First-principles data

Calculations on the Pt-Ga compound Pt5Ga3 [Cmmm] (under 10 GPa) with GGA-PBE yield a mean atomic volume of 15 Å3/atom. Experiment gives Pt5Ga3 (Cmmm) at ambient pressure a volume of 14.74 Å³/atom (diffraction). With PET-OMat-S (machine-learned potential), we obtain for the cadmium tin nitride CdSnN2 [P-4m2] a bulk modulus B_0 of 117 GPa. With GGA-PBE, we obtain for the sodium scandium palladium oxide NaScPd6O8 [Pm-3] (remark: doubtful; without LO-TO splitting) a highest phonon wavenumber at q = 0 (without LO–TO splitting) of 578 cm⁻¹. With GGA-PBE, we obtain for PbCdSSe [P63mc] a frequency of the lowest Γ-point optical mode (negative values denote imaginary frequencies) of 11.62 cm⁻¹. Calculations on ordered Cs0.5Rb0.5InBr0.5Cl2.5 [Imm2] with GGA-PBEsol yield a mean atomic volume of 33 Å3/atom. With GGA-PBEsol, we obtain for the tantalum niobium vanadium nitride TaNbVN3 [P-6] ((11-20) in-plane biaxial strain of +3%) an average DOS within approximately ±0.2 eV of the Fermi level of 0.216 states/eV per atom, a strain energy E_s of 32.13 meV per atom and an avg. in-plane stress (+ = tension) of 15.75 GPa. Calculations on LaAsS3 [P21/m] with PBEsol0 yield a computed minimum direct energy gap of 2.886 eV. Calculations on the molybdenum cobalt nickel silicide MoCoNiSi6 [I4mm] with GGA-PBE yield an average DOS within approximately ±0.2 eV of the Fermi level of 0.320 states/eV per atom. With rSCAN, we obtain for the tungsten nitride WN [F-43m] a ΔH_f of 0.1 eV atom⁻¹. In experiments on WN (phase not stated), the formation enthalpy is -24 kJ/mol. Calculations on Mo5B2Si (T2) (under 2.5 GPa) with DFT-LDA yield an average DOS within approximately ±0.4 eV of the Fermi level of 0.628 states/eV per atom. Calculations on GaAlNAs [R3m] ((0001) in-plane biaxial strain of +0.75%) with GGA-PBEsol yield an average DOS within approximately ±0.2 eV of the Fermi level of 0.141 states/eV per atom, a strain energy E_s of 1.043 meV per atom and an avg. in-plane stress (+ = tension) of 1.329 GPa. With SevenNet-l3i5 (machine-learned potential), we obtain for TaSiC2 [P3m1] a mean atomic volume of 12 Å3/atom. With GGA-PBEsol, we obtain for ZrVMo2 [P2/m] a ρ of 8.689 g/cm³, a mean nearest-neighbor separation of 2.661 Å, an a-axis length of 2.829 Å, a unit cell dimension b of 4.316 Å, a cell length c of 5.289 Å and an interaxial angle β in the conventional cell of 98.67 degrees. With PET-OMAD-S (machine-learned potential), we obtain for LiSr2CBr [P4/mmm] a ΔH_f of -0.4 eV atom⁻¹. With GGA-PBE, we obtain for the Fe-Co-Ni compound Fe4Co3Ni [I4/mmm] a bulk modulus B_0 of 189 GPa. Calculations on the Pd-Au-Ag compound Pd4Au3Ag [C2/m] ((100) in-plane biaxial strain of +1.5%) with GGA-PBE yield a computed energy gap of 0.0 eV.